DFT results

According to DFT (PBEsol), the Liᵢ× defect in K₂PdO₂ (#36) (supercell of 30 atoms) has a theoretical widest gap near the Fermi level of 1.278 eV and a theoretical gap between filled and empty levels of 0.000 eV.
According to HISS, β-B₃Si has a theoretical widest gap near the Fermi level of 2.511 eV and a theoretical gap between filled and empty levels of 2.511 eV. In experiments on it, the band gap is 2.0 eV (diffuse reflectance).
At the N12-SX level, the Bi_Sn defect in Ruddlesden–Popper Ba₃Sn₂O₇ (substitution level 1/4) (remark: doubtful) shows a theoretical widest gap near the Fermi level of 1.101 eV, a net spin moment of the cell of 0.500 μB and a largest spin moment on one atom of 0.124 μB.
At the HSE06 hybrid DFT level, the Sb_Cd defect (site 3 of 3) in ordered CdS₀.₂₅Te₀.₇₅ (#31) (substitution level 1/16) shows a theoretical widest gap near the Fermi level of 0.744 eV, a theoretical gap between filled and empty levels of 0.690 eV, a net spin moment of the cell of 1 μB and a largest spin moment on one atom of 0.384 μB.
At the optPBE-vdW level, GaS (#166) shows a theoretical widest gap near the Fermi level of 1.178 eV and a theoretical gap between filled and empty levels of 1.178 eV. In experiments on GaS (3-layer polytype, R-3m), the band gap is 2.55 eV (film, room-temperature photoluminescence).
At the mBJ level, zinc-blende BN shows a theoretical widest gap near the Fermi level of 5.797 eV and a theoretical gap between filled and empty levels of 5.797 eV. As measured, it has a band gap of 6.4 eV (cubic).
At the DFT (PBEsol) level, the Ga_Zn defect (next to 3 S and 1 Se) in Zn₃S₂Se (#186) (substitution level 1/24) shows a theoretical widest gap near the Fermi level of 1.106 eV and a theoretical gap between filled and empty levels of 0.000 eV.
According to PBEsol0, Rb₂NaHoF₆ (#87) has a theoretical widest gap near the Fermi level of 8.005 eV, a theoretical gap between filled and empty levels of 8.005 eV and a largest spin moment on one atom of 3.931 μB.
According to HSEsol, the Te_Cd defect in zinc-blende CdSe (doped with 6.25% tellurium) has a theoretical widest gap near the Fermi level of 1.033 eV and a theoretical gap between filled and empty levels of 1.033 eV. In experiments on undoped CdSe (sphalerite, F-43m), the band gap is 1.7 eV (300 K, direct).
At the HSE06 hybrid DFT level, a neutral Na-on-Sn antisite (site 1 of 2) in NaLiSn2Br6 (R3) (30-atom cell) shows a theoretical widest gap near the Fermi level of 2.624 eV and a theoretical gap between filled and empty levels of 0.000 eV.
According to r2SCAN+rVV10, F substituting for O (next to 2 V) in K2CoV2O7 (P-421m) (1 in 14) has a theoretical widest gap near the Fermi level of 1.072 eV and a theoretical gap between filled and empty levels of 0.073 eV.
According to DFT (PBEsol), the Sn_As defect (6-fold site) in Sr₂CdAs₂ (#36) (substitution level 1/12) (remark: doubtful: the moment doesn't fit the electron count, so bands are partly filled on this k-mesh) has a theoretical widest gap near the Fermi level of 0.463 eV and a theoretical gap between filled and empty levels of 0.000 eV.
At the HSE06 hybrid DFT level, wurtz-kesterite Li₂ZnGeSe₄ shows a theoretical widest gap near the Fermi level of 2.892 eV and a theoretical gap between filled and empty levels of 2.892 eV. Measurements on Li2ZnGeSe4 (Pc) find a band gap of 2.5 eV (monoclinic, approximate value).
According to HSE06 hybrid DFT, a neutral O vacancy (site 4 of 5) in Sn3GeO5 (P21) (36-atom cell) has a theoretical widest gap near the Fermi level of 2.220 eV and a theoretical gap between filled and empty levels of 2.220 eV.
According to HSE06 hybrid DFT, a neutral O vacancy (site 2 of 2) in AgSbO3 (C2/m) (30-atom cell) has a theoretical widest gap near the Fermi level of 1.802 eV and a theoretical gap between filled and empty levels of 1.802 eV. In the lab, undoped AgSbO3 (phase not stated) shows a band gap of 2.3 eV.
At the HSE06 hybrid DFT level, the Ag_Li defect (site 1 of 3) in Li₃NpO₄ (#69) (substitution level 1/12) (remark: doubtful) shows a theoretical widest gap near the Fermi level of 2.879 eV.